vdW-DF3-opt2 predicts that vacancy-ordered double perovskite cesium hexabromostannate (Fm-3m, No. 225) has a lattice parameter a of 10.756 Å. Experiment gives it a = 10.77 Å (powder, diffraction).